First-principles data

r²SCAN predicts that Cu3Sn (No. 139) has a bulk modulus of 126 GPa. Experiment gives Cu3Sn (Pmmn) a bulk modulus of 113.8 GPa (ultrasonic pulse-echo). r²SCAN+rVV10 predicts that KNaCuAsSe4 (I-4) has a bulk modulus of 31 GPa. r²SCAN gives SrCaNb2O6 (Pmn21) a bulk modulus of 178 GPa. r²SCAN predicts that AgPtAl2O4 (No. 10) has a bulk modulus of 199 GPa.